Formula; Symmetry; System; Functional; Result; measured
AlGaP2; R3m; -1.5% (0001) biaxial strain; GGA-PBEsol; "energy relative to the unstrained cell 5.096 meV/atom; mean in-plane stress, positive in tension -2.718 GPa"; -
SnGe2Si3N8; Pm; uniaxially strained by -2% along [010]; GGA-PBE; "longest distance from Sn to its first shell of neighbours 2.026 Å; mean transverse strain 0.324 %"; -
tetragonal scheelite bismuth vanadate; -; uniaxially strained by -0.75% along [110]; GGA-PBEsol; "lattice constant c 11.60 Å; density 7.134 g/cm³; mean distance to the nearest neighbour 1.840 Å; shortest distance from Bi to its first shell of neighbours 2.408 Å; longest distance from Bi to its first shell of neighbours 2.462 Å; mean transverse strain 0.261 %"; "unstrained BiVO4 (pucherite, Pbcn): density 6.57 g/cm³; unstrained BiVO4 (tetragonal scheelite type, I41/a): a = 5.147, c = 11.722 Å"
stannite-type ZnCu2GeTe4; -; -; PBEsol+D3(BJ)+U; volume 25 Å³/atom; -
AgNaO; I4/mmm; uniaxially strained by +1% along [001]; GGA-PBE; mean transverse strain -0.174 %; -
tin dioxide; Fd-3m; -; GGA-PBEsol; volume 29 Å³/atom; SnO2 (P42/mnm): volume 11.92 Å³/atom (diffraction)
In2SeS; P-3m1; under biaxial strain of -4.5% in the (0001) plane, other dimensions fixed; PET-OMAD-S+D3(BJ) (machine-learned potential); "energy relative to the unstrained cell 36.57 meV/atom; mean in-plane stress, positive in tension -5.489 GPa"; -
α-quartz GeO2; P3121; +2.4% biaxial strain in the (0001) plane; GGA-PBE; volume 15 Å³/atom; unstrained GeO2 (P3121): volume 13.54 Å³/atom (298 K, diffraction)
Ni2CaSi2; I4/mmm; at 6 GPa; r²SCAN; density of states within about 0.2 eV of the Fermi level 0.533 states/eV per atom; -
Co4Fe13Nd2B2; C2/m; -; GGA-PBE; "lattice constant a 9.665 Å; lattice constant b 8.696 Å; lattice constant c 6.547 Å; β of the conventional cell 98.20 °"; -
GaAlAsSb; R3m; -0.8% biaxial strain in the (0001) plane; GGA-PBE; "energy relative to the unstrained cell 1.347 meV/atom; mean in-plane stress, positive in tension -0.944 GPa"; -
WMoS4; -; sheet; HSE; ionization energy 6.2 eV; -
zirconium pentatelluride; Cmcm; -; PBE+D3(BJ); "lattice constant a 3.973 Å; lattice constant b 14.31 Å; lattice constant c 13.56 Å; density 6.285 g/cm³; mean distance to the nearest neighbour 2.896 Å; shortest distance from Te to its first shell of neighbours 2.796 Å"; a = 3.987, b = 14.53, c = 13.724 Å (on the paper's own axes), density 6.102 g/cm³ (X-ray lattice constants)
ZnCdS2; P-4m2; -; GGA-PBE; static permittivity 10; -
lead sulfide; -; two-dimensional (2D) nanosheet, using the SnS cell parameters; GGA-PBEsol; ionization energy 4.2 eV; -
LuScO3; R-3c; -; GGA-PBE; mean electron mass 0.64 m_e; -
Al3In3NSb5; P3m1; -; LDA; energy of formation 0.1 eV/atom; -
Y2C2IBr; -; two-dimensional (2D) nanosheet, in-plane uniaxial ε = +3%, ⊥ shortest lattice translation; GGA-PBE; "lattice constant a 3.836 Å; lattice constant b 7.387 Å; mean distance to the nearest neighbour 2.226 Å; height between the outermost atoms 6.713 Å; shortest distance from Br to its first shell of neighbours 2.906 Å; longest distance from Br to its first shell of neighbours 3.141 Å"; -
Ti2WNbO8; P2/m; +2% (010) biaxial strain; GGA-PBEsol; "longest distance from O to its first shell of neighbours 2.047 Å; strain normal to the (010) plane -1.499 %"; -
ZrCoBi; F-43m; -; GGA-PBE; hole mass (harmonic mean over directions) 1.210 m_e; -
Al3NPAs; P3m1; -; LDA; "density 3.222 g/cm³; mean distance to the nearest neighbour 2.146 Å; lattice constant a 3.630 Å; lattice constant c 9.074 Å; mean distance from the Al site to its first shell of neighbours 2.232 Å"; -
AlSr2SbO6; Fm-3m; at 20 GPa; GGA-PBE; computed band gap 3.1 eV; -
GeSb2SeTe3; R3m; +1.6% biaxial strain in the (0001) plane, other dimensions held; rev-vdW-DF2; "mean distance to the nearest neighbour 2.974 Å; shortest distance from Se to its first shell of neighbours 2.876 Å; longest distance from Se to its first shell of neighbours 2.876 Å"; -
GeSi3; P2/m; -1.6% biaxial strain in the (100) plane; GGA-PBEsol; "energy relative to the unstrained cell 6.783 meV/atom; mean in-plane stress, positive in tension -3.418 GPa"; -